At the DFT (LDA) level, Mo<sub>4</sub>S<sub>2</sub>Se<sub>3</sub>Te<sub>3</sub> (Pm) shows a calculated VBM–CBM gap of 0.0 eV.

According to MACE-MPA-0 (machine-learned potential), the (10-10) surface of Zn<sub>5</sub>MgO<sub>6</sub> (P31m) (9.7 Å thick film) has a surface energy of 0.9 J/m2.

At the DFT (LDA) level, the (010) surface of AlGa3As4 (Cm) (9.9 Å film) shows a calculated lowest direct bandgap of 1.400 eV. Experiment gives Ga0.75Al0.25As (alloy, F-43m) a band gap of 1.81 eV (film, 300 K, direct, reflectivity).

At the DFT-PBEsol level, the (010) surface of In2AlP2Sb (Imm2) (8.5 Å film) shows a ⟨d<sub>NN</sub>⟩ of 2.514 Å, a separation of the film's two opposite outermost atomic planes of 6.976 Å and a shortest interatomic distance d<sub>min</sub> of 2.404 Å.

According to DFT-r2SCAN, the (0 0 1) surface of pyrite PdSe<sub>2</sub> (12.7 Å thick film) has a work function Φ of 5.0 eV. Experimentally, PdSe2 (puckered pentagonal layered, Pbca) has a work function of 4.88 eV (film, 20 layers, Kelvin probe force microscopy).

At the DFT-PBEsol level, the (001) surface of AgPdMn2As2 (P-4m2) (13.0 Å film) (remark: not the ground state) shows a ⟨d<sub>NN</sub>⟩ of 2.644 Å, a separation of the film's two opposite outermost atomic planes of 10.70 Å and a shortest interatomic distance d<sub>min</sub> of 2.505 Å.

At the DFT-PBE level, the (11-20) surface of NaKGe<sub>7</sub> (P3m1) (6.3 Å thick film) (remark: doubtful) shows a density of states N(E) averaged over approximately E<sub>F</sub> ± 0.2 eV of 0.172 states/eV per atom.

At the DFT-PBEsol level, Nb substituting for Ta in TiTaAl2 (Pmmm) (1 in 8) shows a substitutional energy of -0.2 eV.

At the DFT-PBE level, the (0 0 1) surface of C49-TiSi<sub>2</sub> (5.3 Å thick film) shows a work function Φ of 4.3 eV. As measured, TiSi2 (Fddd) has a work function of 3.95 eV.

According to DFT-PBEsol, ZrHfSiGe (Pmn2<sub>1</sub>) has a density of states N(E) averaged over approximately E<sub>F</sub> ± 0.4 eV of 0.282 states/eV per atom.

According to DFT-PBE, the (0001) surface of Ru (17.2 Å thick film) has a work function Φ of 5.0 eV. Experiment gives it a work function of 5.4 eV (hcp, single crystal, (0001) face).

According to DFT-PBEsol, the (1 0 0) surface of Sr<sub>2</sub>Li<sub>2</sub>CTe (Pmn2<sub>1</sub>) (8.2 Å thick film) has an E<sub>vac</sub> − E<sub>VBM</sub> of 2.5 eV.